DFT results

[GGA-PBEsol] NaCuB2Te4 [No. 97], pressure: 8 GPa: V/N = 18.7 Å³ per atom
[GGA-PBE] Ni6GaBi [Pmm2], +1.5% biaxial strain in the (010) plane: V/N = 12.9 Å³ per atom
[GGA-PBEsol] FeSi-type CoSi, uniaxially strained by +1% along [001]: V/N = 10.7 Å³ per atom
[GGA-PBEsol] Mg3SSe2 [I-4m2]: V/N = 24.9 Å³ per atom
[SevenNet-l3i5+D3(BJ) (machine-learned potential)] Sn2GeSiO8 [No. 65], uniaxially strained by +1.5% along [010]: V/N = 10.6 Å³ per atom
[PBE+D4] Cd3ZnTe2Se2 [No. 6], (001) biaxial strain, ε = -0.75%: V/N = 30.0 Å³ per atom
[PET-OMat-S (machine-learned potential)] Co [No. 225], (001) biaxial strain, ε = +1.2%: V/N = 11.0 Å³ per atom [experimental value: unstrained Co (Fm-3m): volume = 11.17 Å³/atom (diffraction)]
[GGA-PBEsol] GeSi2 [No. 8], uniaxially strained by -1% along [010]: V/N = 20.7 Å³ per atom
[r²SCAN] CoB [Pnma]: V/N = 7.6 Å³ per atom [experimental value: volume = 7.86 Å³/atom (diffraction)]
[EAM (force field)] Ti [Im-3m], at 3 GPa: V/N = 16.5 Å³ per atom [experimental value: Ti (Im-3m) at ambient pressure: volume = 17.68 Å³/atom (298 K, diffraction)]
[PET-OMat-S (machine-learned potential)] Ru3Si2 (ruthenium silicide) [No. 187]: V/N = 14.8 Å³ per atom
[GGA-PBE] GeSb [P63/mmc]: V/N = 24.8 Å³ per atom